DFT results

When AlSb (F-43m) (+2% uniaxial strain along [110], other dimensions held) is calculated with HSE (remark: without LO-TO splitting), the top optical phonon is 316 cm⁻¹. Measurements on unstrained AlSb (F-43m) find a highest zone-centre phonon of 319 cm⁻¹ (infrared reststrahlen reflectivity).
When BiCaSrI (R3m) is calculated with HSE12s, the volume is 38.9 Å³ per atom.
We ran r²SCAN on ordered Sc₀.₅In₀.₅N (P-4m2) (-1.5% uniaxial strain along [001]) and found that its mean transverse strain is 0.607 %.
When Ge₅HfN₈ (R-3m) is calculated with GGA-PBEsol, the mean electron mass is 0.17 electron masses.
We ran PET-OMat-S (machine-learned potential) on SnBaNaK (F-43m) and found that its bulk modulus is 17 GPa.
We ran PET-OMat-S (machine-learned potential) on PbGe₃Se₂Te₂ (Cm) and found that its energy of formation is -0.23 eV per atom.
We ran r²SCAN on weberite strontium pyroantimonate (-0.8% biaxial strain in the (001) plane) and found that its lattice constant a is 7.423 Å, its lattice constant b is 10.32 Å, its lattice constant c is 7.754 Å, its density is 5.937 g/cm³, its mean distance to the nearest neighbour is 2.050 Å and its shortest distance from O to its first shell of neighbours is 1.933 Å. As measured, Sr2Sb2O7 (Imma) has a = 7.456, b = 10.371, c = 7.686 Å (powder, on the paper's own axes).
When CSi₃ (P-6m2) (+2.25% biaxial strain in the (0001) plane) is calculated with HSE, the calculated band gap is 0.00 eV.
We ran r2SCAN+D3(BJ) on 2H-niobium diselenide (+1.5% shear strain between [1-100] and [0001]) and found that its calculated band gap is 0.00 eV. As measured, unstrained NbSe2 (P63/mmc) has a band gap of 0 eV (a metal, no gap).
When Mn₂Sn₂S₃Te (Pm) is calculated with HSEsol, the calculated smallest direct gap is 1.688 eV, the hole mass (harmonic mean over directions) is 0.498 m_e and the largest spin moment on one atom is 4.344 μB.
When Ga₂Fe (Pmmm) is calculated with HISS, the calculated band gap is 0.00 eV.
We ran optB88-vdW on MnPdO4 (P-1) and found that its net moment is 0.00 μB per atom.